First-principles data

At the revTPSS level, ordered GaTe0.5S0.5 (R-3m, #166) ((10-10) in-plane biaxial strain of +0.5%) shows a density of states within about 0.2 eV of the Fermi level of 0.440 states/eV per atom and a mean Fermi velocity of 8.170 10⁵ m/s.
At the PET-OMAD-S+D3(BJ) (machine-learned potential) level, ZrSiTe (P4/nmm, #129) (uniaxial strain ∥ [110]: -1%) shows a lowest optical phonon at the zone centre (negative if imaginary) of 99.17 cm⁻¹.
According to RPBE, ordered Hf0.5Ti0.5O2 (I-4m2, #119) ((110) in-plane biaxial strain of +0.5%) has a volume of 13.3 Å³/atom.
At the DFT (r2SCAN) level, Sc5Al3N8 (P3m1) shows a theoretical band gap of 1.77 eV.
According to DFT (PBE), zinc blende GaP has a shear modulus (Hill average) of 51.20 GPa, a Young's modulus (Hill average) of 125.6 GPa, an elastic constant C11 of 125.0 GPa, an elastic constant C12 of 52.34 GPa and an elastic constant C44 of 64.43 GPa. Experiment gives it a shear modulus of 56.5 GPa, a Young's modulus of 140 GPa, a C11 of 143.9 GPa (zinc blende), a C12 of 62 GPa (cubic) and a C44 of 70.33 GPa (single crystal, 300 K).
According to LDA (VWN), 1T-TiSe2 (P-3m1, #164) (P = 4.5 GPa) has a density of states within about 0.2 eV of the Fermi level of 0.328 states/eV per atom and a mean Fermi velocity of 4.740 10⁵ m/s.
According to GW (G0W0 from PBE), LaNaOS (P4/nmm, #129) has a theoretical smallest direct gap of 4.549 eV.
At the DFT (PBEsol) level, YTlOSe (Pmm2, #25) (under biaxial strain of +1.6% in the (010) plane, other dimensions fixed) (remark: doubtful) shows a hole mass (harmonic mean over directions) of 0.579 m_e.
According to WC, B2 RuSc has a density of states within about 0.2 eV of the Fermi level of 0.887 states/eV per atom and a mean Fermi velocity of 5.352 10⁵ m/s.
At the PET-OMat-S (machine-learned potential) level, SrVAs2 (P21/c, #14) shows an energy of formation of -0.58 eV/atom.
According to DFT (PBE), a sheet of HfVS4 (-0.8% uniaxial strain in its plane, at right angles to a shortest lattice vector) has a work function of 5.87 eV.
At the DFT (r2SCAN) level, ThAu (Cmcm, #63) (under biaxial strain of +1.5% in the (001) plane, other dimensions fixed) shows a mean distance to the nearest neighbour of 3.039 Å, a shortest distance from Au to its first shell of neighbours of 2.949 Å and a longest distance from Au to its first shell of neighbours of 3.324 Å.
At the DFT (r2SCAN) level, Fe3Si (Pm-3m, #221) (in the Fe3Ge lattice) (remark: doubtful; without LO-TO splitting) shows a top optical phonon of 320 cm-1.
At the DFT (LDA) level, Cu2PbO2 (C2/c, #15) shows a mean electron mass of 0.35 m_e.
According to DFT (LDA), Ti2Mo2S3Se5 (P3m1, #156) (remark: doubtful: it includes the strain energy of another functional's geometry) has an energy of formation of -0.98 eV/atom.
According to DFT (PBEsol), Sc2ZnSn (P4/mmm, #123) (remark: without LO-TO splitting) has a top optical phonon of 228 cm-1.
At the DFT (PBE) level, Ta3Ru2Rh2Co5 (Pmm2) (-1.5% biaxial strain in the (001) plane) shows a volume of 13.1 Å³/atom.
According to DFT (PBE), Gd2SeP (R-3m) (+0.5% biaxial strain in the (0001) plane) has a net moment of 0.00 μB/atom.
At the DFT (PBEsol) level, PtPdNi2 (C2/m, #12) shows a density of states within about 0.2 eV of the Fermi level of 1.481 states/eV per atom, a mean Fermi velocity of 2.600 10⁵ m/s, a spin polarisation near the Fermi level of -70.47 % and a largest spin moment on one atom of 0.833 μB.
At the DFT (PBE) level, xifengite (Fe5Si3) ((0001) in-plane biaxial strain of +1%) shows a lattice constant a of 6.770 Å, a lattice constant c of 4.659 Å, a density of 6.527 g/cm³, a mean distance to the nearest neighbour of 2.332 Å, a shortest distance from Fe to its first shell of neighbours of 2.329 Å and a longest distance from Fe to its first shell of neighbours of 2.877 Å. In the lab, unstrained Fe5Si3 (hexagonal, P63/mcm) shows a density of 6.55 g/cm³. In the lab, unstrained Fe5Si3 (η, hP16, P63/mcm) shows a = 6.75 Å.
According to DFT (LDA), rock salt YN (Fm-3m, #225) (remark: doubtful: the gap is so narrow that the bands may be crossed or inverted) has a theoretical band gap of 0.03 eV. Measurements on it find a band gap of 1.5 eV.
At the DFT (LDA) level, β-brass (ZnCu) shows a density of states within about 0.2 eV of the Fermi level of 0.237 states/eV per atom and a mean Fermi velocity of 13.12 10⁵ m/s.
At the HSE06@PBE level, Si2GeO6 (C222, #21) shows a theoretical band gap of 6.66 eV.
At the PET-OMAD-S+D3(BJ) (machine-learned potential) level, HfGeTe4 (Cmc21, #36) ((010) in-plane biaxial strain of -0.75%) shows a volume of 26.0 Å³/atom. Experiment gives unstrained HfGeTe4 (Cmc21) a volume of 29.03 Å³/atom (290 K, diffraction).